Calculated properties

orthorhombic Nb<sub>2</sub>TeC (Imm2) by SevenNet-0 (machine-learned potential) (remark: doubtful: it relaxed to a cell whose proportions differ from the given one's by over 8%) -> cell volume per atom 17 Å^3/atom
orthorhombic ordered W<sub>0.5</sub>Mo<sub>0.5</sub>Te<sub>2</sub> (Pmmn), uniaxial strain ∥ [001]: +1.5%, transverse dimensions constant by LDA -> orientationally averaged effective hole mass (harmonic average) 1.245 m_e
hexagonal AgCuAl<sub>2</sub> intermetallic (P-6m2) by PET-OMat-S (machine-learned potential) (remark: without LO-TO splitting) -> ω<sub>max</sub>(Γ) 280 cm⁻¹
rhombohedral HfSi<sub>6</sub>C<sub>7</sub> (R3m) by PBEsol -> ΔE<sub>f</sub> -0.2 eV per atom
trigonal MgZn<sub>5</sub>Se<sub>3</sub>Te<sub>3</sub> (P3m1) by PBEsol -> orientationally averaged effective hole mass (harmonic average) 0.241 m_e
rhombohedral MgMnC<sub>2</sub>O<sub>6</sub> (R-3) by PBEsol -> ΔE<sub>f</sub> -1.8 eV per atom
orthorhombic SrRuO<sub>3</sub> (strontium ruthenium oxide) (Pnma) by LDA -> calculated E<sub>gap</sub> 0.0 eV [experiment: band gap 0 eV (a metal, no gap)]
RuCoAgAl (F-43m) by SevenNet-0 (machine-learned potential) (remark: without LO-TO splitting) -> ω<sub>max</sub>(Γ) 232 cm⁻¹